| Crystal | Symmetry | System | Method | Remark | Result | measured |
|---|---|---|---|---|---|---|
| Ge2Pd5Sr | Immm | under an applied pressure of 9 GPa | MACE-MPA-0 (machine-learned potential) | - | V/N 17.0 Å³/atom | - |
| CoCr2Se4 | C2/m | -1.5% isotropic strain within the (001) plane | DFT (PBEsol) | - | net magnetic moment μ 0.83 μB/atom | - |
| Cl2H4MnO2 | C2/m | - | r2SCAN meta-GGA | not the ground state | largest single-site spin moment (m_max) 4.554 μB | - |
| GeHf2In | P4/mmm | - | vdW-DF-C09 | doubtful: it includes the strain energy of another functional's geometry | formation energy per atom -0.33 eV atom⁻¹ | - |
| Ca2N2Ni | I4/mmm | shear strain of +1.2% between the [001] and [110] directions | HSEsol | - | theoretical bandgap energy 2.35 eV | - |
| CsRbOsO4 | I-4 | - | r2SCAN+rVV10 | - | formation energy per atom -1.47 eV atom⁻¹ | - |
| Au6InSb | I4/mmm | - | DFT-LDA | - | theoretical bandgap energy 0.00 eV | - |
| CoMnNbSi2 | I-4m2 | lattice fixed to that of MnCoZrSi2 | DFT-LDA | - | density of electronic states g(E) within roughly 0.2 eV on either side of the Fermi level 0.950 states/eV per atom; largest single-site spin moment (m_max) 0.000 μB | - |
| β-acetonitrile (C2H3N) | Cmc2_1 | uniaxially strained by +3% along [010] | CHGNet 0.3.0+D3(BJ) (machine-learned potential) | - | V/N 10.0 Å³/atom | unstrained C2H3N (Cmc21): volume 10.74 Å³/atom (206 K, diffraction) |
| Sc5Co4Sn | P4/mmm | - | HSE06 hybrid DFT | doubtful: it relaxed to a cell whose proportions differ from the given one's by over 8% | formation energy per atom -0.54 eV atom⁻¹ | - |
| iridium monophosphide | Pnma | - | r2SCAN meta-GGA | - | V/N 14.5 Å³/atom | - |
| Mo4Nb2W | Fmm2 | under an applied pressure of 4 GPa | DFT (PBEsol) | - | V/N 15.7 Å³/atom | - |
| IrGe | P213 | - | SCAN | - | density of electronic states g(E) within roughly 0.2 eV on either side of the Fermi level 0.155 states/eV per atom | - |
| NiV | P4/mmm | - | MEAM (force field) | without LO-TO splitting | highest optical phonon frequency at Γ 410 1/cm | - |
| Bi2SSe2 | R3m | - | TASK | - | theoretical lowest direct bandgap 1.283 eV | - |
| AgBa2CoN | P4/mmm | - | r2SCAN meta-GGA | - | formation energy per atom -0.36 eV atom⁻¹ | - |
| AuBiO2 | P2_1/m | - | HSE06+D3(BJ) | doubtful: it includes the strain energy of another functional's geometry | formation energy per atom -0.69 eV atom⁻¹ | - |
| FHMg | Pmn2_1 | - | HSE06 hybrid DFT | - | theoretical bandgap energy 6.04 eV | - |
| GaMnIr2 | P4/mmm | - | v2-sregTM | - | density of electronic states g(E) within roughly 0.2 eV on either side of the Fermi level 0.438 states/eV per atom; average Fermi velocity 3.089 10⁵ m/s; near-EF spin polarization 94.53 %; largest single-site spin moment (m_max) 3.417 μB | - |
| C3H3BrN2O3 | P2_1/m | under an applied pressure of 4 GPa | PET-OMat-S+D3(BJ) (machine-learned potential) | - | V/N 9.9 Å³/atom | - |
| C26H16S2 | P2/c | - | HLE16 | - | theoretical lowest direct bandgap 2.634 eV | - |
| Ti3VMo4Pd4 | P-1 | - | r2SCAN meta-GGA | - | density of electronic states g(E) within roughly 0.4 eV on either side of the Fermi level 0.627 states/eV per atom; energy relative to the I4mm ordering -2.223 meV/atom | - |
| Li2TiF6 | P42/mnm | at 3 GPa | G0W0+BSE | - | binding energy of the lowest zero-momentum exciton 3.072 eV; spectral position of the lowest-energy bright exciton 7.187 eV; 589 nm refractive index with excitonic contributions included 1.531 | - |
| CsK2Pt2RbTe4 | C2 | -1% isotropic strain within the (010) plane | PET-OMat-S (machine-learned potential) | - | V/N 35.5 Å³/atom | - |